Crystal & Symmetry & Case & Functional & Remark & Result & lab value \\
\hline
SbNbO$_4$ & Cmc2$_1$, orthorhombic & +1.6% (001) biaxial strain, out-of-plane dimension fixed & r²SCAN & - & theoretical band-gap energy 2.4 eV & unstrained SbNbO4 (Pna21): band gap 3.1 eV (powder, diffuse reflectance) \\
VGaF$_6$ & R-3, rhombohedral & +1.5% isotropic strain within the (0001) plane & HSE06 & - & min. optical phonon freq. at Γ (imag. as negative) 84.90 cm⁻¹ & - \\
ZnTiIrGa & F-43m, cubic & - & LDA & - & electron effective mass m* 1.71 m0 & - \\
In3Al2P2As3 & R3m & +0.5% biaxial strain in the (0001) plane & r²SCAN & - & average volume per atom 25 Å^3/atom & - \\
Rh2Sn3Pb & Fmm2 & at 12 GPa & PBEsol & - & mean density of states in a window of roughly ±0.2 eV centred on E$_F$ 0.365 states/eV per atom & - \\
KLaSnF$_6$ & P3, trigonal & - & RS-DDH & - & theoretical lowest direct bandgap 6.664 eV & - \\
Sc$_3$Al$_2$GaN$_6$ & P3m1, trigonal & - & PET-MAD-S 1.6+D3(BJ) (machine-learned potential) & - & E$_f$ -1.6 eV atom⁻¹ & - \\
W3MoS5Se3 & P3m1 & +1.6% uniaxial strain along [11-20], other dimensions held & HSE06+D3(BJ) & - & theoretical lowest direct bandgap 1.607 eV; E(ε) − E(0) 3.562 meV/atom; axial stress under uniaxial loading (tensile positive) 4.000 GPa & - \\
layered LiCoO2 & R-3m & - & PBEsol & - & mean phonon thermal conductivity κ$_{ph}$ at a temperature of 300 K 27.18 W m⁻¹ K⁻¹; phonon thermal conductivity perpendicular to the c-axis at room temperature 36.91 W m⁻¹ K⁻¹; lattice thermal conductivity in the c direction at room temperature 7.702 W m⁻¹ K⁻¹; orientation-averaged phonon thermal conductivity at room temperature for isotopically pure material 27.60 W m⁻¹ K⁻¹ & thermal conductivity 4 W/(m K) (polycrystal, 280 K, steady-state) \\
zincblende magnesium selenide & - & 1.5 GPa & AM05 & - & theoretical band-gap energy 2.8 eV & MgSe (zinc blende, F-43m) at ambient pressure: band gap 4.05 eV (300 K) \\
Co$_4$GaAl$_2$Sn & Pmmm, orthorhombic & - & LDA+SOC & - & mean density of states in a window of roughly ±0.4 eV centred on E$_F$ 0.637 states/eV per atom; largest atomic spin magnetic moment 0.490 Bohr magnetons; magnitude of the largest atomic orbital magnetic moment 0.027 Bohr magnetons & - \\
cubic Laves phase YbCo$_2$ & - & +1% isotropic strain within the (001) plane & PBEsol+SOC & 4f moments left out & net magnetization 0.8 μB per atom & - \\
alpha-magnesium sulfate & - & - & PBEsol & - & K$_0$ 73 GPa & bulk modulus 64.11 GPa (neutron powder diffraction to 6.4 GPa at room temperature) \\
Hg$_2$MgSSe$_2$ & P3m1, trigonal & - & PBEsol & - & E$_f$ -0.6 eV atom⁻¹ & - \\
TaHfW$_4$Mo$_2$ & P-4m2, tetragonal & - & r²SCAN & - & crystallographic density D$_x$ 16.20 g/cm³; mean NN distance 2.770 Å; a-axis lattice constant 4.532 Å; c lattice constant 6.419 Å; average distance from the Hf site to its 8 nearest neighbors 2.789 Å & - \\
InAlBP$_3$ & Cm, monoclinic & +1.2% axial strain in the [010] direction & WC & - & E(ε) − E(0) 1.019 meV/atom; axial stress under uniaxial loading (tensile positive) 1.581 GPa & - \\